{"compound": "(0 1 0)-oriented monoclinic SnSrS2 surface", "space_group": "P21/c, No. 14", "system": "17.5 Å film", "method": "r²SCAN", "average nearest-neighbor distance [angstrom]": 2.686, "film thickness measured between the outermost atomic centers [angstrom]": 14.81, "closest atom–atom distance [angstrom]": 2.559}
{"compound": "(10-11)-oriented rhombohedral dibarium nitride surface", "space_group": "R-3m, No. 166", "system": "16.8 Å film", "method": "r2SCAN+D3(BJ)", "remark": "doubtful: it includes the strain energy of another functional's geometry", "specific surface energy [J/m^2]": 0.4}
{"compound": "monoclinic Au2K6Si5Ge3", "space_group": "Pm, No. 6", "method": "r²SCAN", "K3AuGe4–K3AuSi4 mixing energy (Pmmn endmembers as reference) [meV atom⁻¹]": 5.082}
{"compound": "(1 1 0)-oriented cubic molybdenum surface", "space_group": "Im-3m, No. 229", "system": "6.6 Å film", "method": "PBEsol", "WF [eV]": 4.8, "measured": "work function 4.95 eV ((110) face)"}
{"compound": "vulcanite (cupric telluride)", "system": "free-standing 2D crystal, 1 layer", "method": "PBE+D3(BJ)", "cleavage energy E_cl [J/m^2]": 0.6}
{"compound": "2H-stannic sulfide", "space_group": "P-3m1, No. 164", "system": "free-standing 2D crystal, 1 layer", "method": "PBE+D3(BJ)", "ionization energy [eV]": 6.8, "measured": "SnS2 (P-3m1): ionisation energy 6.54 eV"}
{"compound": "Al3InN4", "space_group": "Cm", "method": "SCAN", "remark": "doubtful: it includes the strain energy of another functional's geometry", "formation energy from the elements [eV/atom]": -1.2}
{"compound": "Fe2Co2PdPtMn2", "space_group": "R3m", "method": "PBE", "formation energy from the elements [eV/atom]": 0.1}
{"compound": "tetragonal Be2SeS", "space_group": "P-4m2, No. 115", "method": "PBE", "max. Γ phonon freq. (computed cell) [cm⁻¹]": 632.1, "BeSe–BeS mixing energy (F-43m endmembers as reference) [meV atom⁻¹]": 16.15}
{"compound": "NaLiI6O16", "space_group": "P-4", "method": "PBE0", "calculated band-gap energy [eV]": 5.0}
{"compound": "trigonal tin(IV) oxide", "space_group": "P3121, No. 152", "method": "r²SCAN", "remark": "doubtful: it includes the strain energy of another functional's geometry", "formation energy from the elements [eV/atom]": -1.5, "measured": "SnO2 (tetragonal, P42/mnm): formation enthalpy -577.63 kJ/mol (298 K)"}
{"compound": "trigonal PtSnS4", "space_group": "P3m1, No. 156", "system": "N on the S site (site 2 of 4), 25% N", "method": "LDA", "remark": "doubtful", "calculated width of the largest electronic gap close to E_F [eV]": 0.290}